Simulation summary

* FeRh2Pd (space group P4mm, #99): PET-OMat-S (machine-learned potential) C44 105.3 GPa, Poisson's ratio (Voigt–Reuss–Hill average) 0.283, polycrystalline P-wave velocity 5.111 km/s, aggregate shear-wave velocity VS 2.812 km/s, Debye temperature from elastic constants 387.2 K
* body-centered cubic vanadium metal: r2SCAN C44 12.61 GPa, Poisson's ratio (Voigt–Reuss–Hill average) 0.437, polycrystalline P-wave velocity 5.958 km/s, aggregate shear-wave velocity VS 1.999 km/s, Debye temperature from elastic constants 285.8 K [observed: C44 = 42.6 GPa (single crystal, 300 K), Poisson's ratio = 0.35 (bcc), longitudinal speed of sound = 6000 m/s (bcc), transverse speed of sound = 2805 m/s (bcc, polycrystal), Debye temperature = 390 K]
* Pb2CuIn (space group P4/mmm, #123), on the lattice of Pt2CuIn: MACE-MPA-0 (machine-learned potential) C44 94.26 GPa, Poisson's ratio (Voigt–Reuss–Hill average) 0.436
* Hg3Zn3S5Se (space group P3m1): Stillinger-Weber (force field) C44 24.03 GPa
* Ti5C2N3 (space group R-3m): MACE-MPA-0 (machine-learned potential) C44 208.4 GPa
* CuCo2AuSn2 (space group P-3m1, #164): PET-OMat-S (machine-learned potential) C44 10.65 GPa, Poisson's ratio (Voigt–Reuss–Hill average) 0.411, polycrystalline P-wave velocity 3.862 km/s, aggregate shear-wave velocity VS 1.502 km/s, Debye temperature from elastic constants 203.6 K
* Ge3C (space group R3m): PET-OMat-S (machine-learned potential) C44 48.50 GPa, Poisson's ratio (Voigt–Reuss–Hill average) 0.262, empirical-model Hv 6.974 GPa, polycrystalline P-wave velocity 5.144 km/s, aggregate shear-wave velocity VS 2.921 km/s, Debye temperature from elastic constants 371.5 K
* Li2Co3TaO8 (space group R-3m, #166): PBEsol C44 53.06 GPa, harmonic average of the effective mass of holes over crystal directions 2.661 mₑ
* gold: PBEsol C44 35.68 GPa, Poisson's ratio (Voigt–Reuss–Hill average) 0.434, polycrystalline P-wave velocity 3.288 km/s, aggregate shear-wave velocity VS 1.121 km/s, Debye temperature from elastic constants 147.7 K [observed: C44 = 41.5 GPa (fcc, single crystal, 298 K, adiabatic), Poisson's ratio = 0.44 (polycrystal, 295 K), longitudinal speed of sound = 3.24 km/s (approximate), transverse speed of sound = 1.2 km/s (polycrystal, 295 K), Debye temperature = 165 K (compiled low-temperature limit)]
* PtCoCu2 (space group R3m, #160): SevenNet-l3i5 (machine-learned potential) C44 46.70 GPa, Poisson's ratio (Voigt–Reuss–Hill average) 0.339, polycrystalline P-wave velocity 4.601 km/s, aggregate shear-wave velocity VS 2.269 km/s, Debye temperature from elastic constants 324.8 K
* Co2NiCu3 (space group P-3m1, #164): MACE-MPA-0 (machine-learned potential) C44 50.20 GPa, Poisson's ratio (Voigt–Reuss–Hill average) 0.317, polycrystalline P-wave velocity 5.224 km/s, aggregate shear-wave velocity VS 2.705 km/s, Debye temperature from elastic constants 400.7 K
* PbSnPCl (space group R3m, #160): PET-OMat-S (machine-learned potential) C44 16.33 GPa